Computed values

In2Ga2P2AsSb in P-4, 2 + 2 superlattice
functional: SevenNet-0 (machine-learned potential)
volume: 26 Å³ per atom

Ir3Ta in P63/mmc, #194
functional: r2SCAN meta-GGA
density of states within about 0.4 eV of the Fermi level: 0.362 states/eV per atom

CdI2-type PdTe2
functional: r²SCAN+D3(BJ)
elastic constant C33: 73.22 GPa
elastic constant C44: 25.05 GPa
Poisson's ratio (Hill average): 0.303
longitudinal speed of sound in a polycrystal: 3.508 km/s
transverse speed of sound in a polycrystal: 1.863 km/s
elastic Debye temperature: 213.9 K
observed: Debye temperature 202 K (trigonal CdI2 type, single crystal, calorimetric, thermal relaxation calorimetry)

NiPdAl in P4/nbm, 2 + 2 superlattice
functional: r2SCAN meta-GGA
formation energy: -0.4 eV per atom

Ir4Rh in I4/m
functional: PBEsol+DMFT
largest lasting moment of a d shell in the paramagnet: 0.093 μB
largest instantaneous moment of a d shell: 1.282 μB
mass enhancement of the quasiparticles: 1.038

Li2RbTlTeSe in P4mm, #99, 1 + 1 superlattice
functional: HSE06 hybrid DFT
theoretical band gap: 1.9 eV

In2AgCuTe4 in Pm, #6, 2 + 2 superlattice
functional: HSE06 hybrid DFT
formation energy: -0.4 eV per atom

Ca2HfTiSb4 in P21/m, 2 + 2 superlattice
functional: vdW-DF
density of states within about 0.4 eV of the Fermi level: 0.385 states/eV per atom

Pd6NbTa in Pmm2, #25, 1 + 1 superlattice
functional: r2SCAN meta-GGA
formation energy: -0.5 eV per atom

NiPtCo in P-6m2, #187
functional: PBEsol+SOC
magnetic moment: 1.0 μB per atom

FeZr2 in I4/mmm, #139
functional: DFT (PBEsol)
theoretical band gap: 0.0 eV
observed: FeZr2 (phase not stated): band gap 0 eV (a metal, no gap)

GaAlSSe2 in Pmm2, #25, 2 + 2 superlattice
functional: HSE06 hybrid DFT
theoretical band gap: 3.1 eV

AuNi2YLa in Amm2, #38, 1 + 1 superlattice
functional: r2SCAN meta-GGA
density of states within about 0.4 eV of the Fermi level: 0.722 states/eV per atom

FeCo2Pt2Pd3 in P4/nmm, 2 + 2 superlattice
functional: r2SCAN meta-GGA
remark: doubtful: it includes the strain energy of another functional's geometry
formation energy: -0.1 eV per atom

Ba4Hg3Ga in Pmm2
functional: HSE03
volume: 38 Å³ per atom

V6AlGa in P-4m2, 2 + 2 superlattice
functional: PET-OMat-S (machine-learned potential)
formation energy: -0.2 eV per atom

Ti4Cd2SiC in P2/m, #10, 1 + 1 superlattice
functional: r2SCAN meta-GGA
density: 5.537 g/cm³
mean distance to the nearest neighbour: 2.378 Å
lattice constant a: 5.984 Å
lattice constant b: 3.170 Å
lattice constant c: 7.367 Å
β of the conventional cell: 101.7 °

VZn2Se4 in I-4, #82
functional: AM05
density of states within about 0.4 eV of the Fermi level: 0.330 states/eV per atom
spin polarisation near the Fermi level: 89.78 %
largest spin moment on one atom: 1.041 μB

Pt4WMo in Pmmm, #47, 1 + 1 superlattice
functional: DFT-LDA
remark: doubtful: it includes the strain energy of another functional's geometry
formation energy: -0.4 eV per atom

NaLiTiCrSe4 in P2/m, 1 + 1 superlattice
functional: HSE06 hybrid DFT
largest spin moment on one atom: 3.174 μB

Ag2YLa in Fm-3m, #225
functional: PET-OMat-S (machine-learned potential)
volume: 26 Å³ per atom

InNi2Cu2Y in Imm2, #44, 1 + 1 superlattice
functional: r2SCAN meta-GGA
density of states within about 0.4 eV of the Fermi level: 0.598 states/eV per atom

tetragonal PbTiO3 in P4mm
functional: BLYP
median energy of the optical transitions: 5.835 eV

AuNi4 in Immm, #71
functional: rVV10
density of states within about 0.4 eV of the Fermi level: 1.491 states/eV per atom
spin polarisation near the Fermi level: -56.72 %
largest spin moment on one atom: 0.605 μB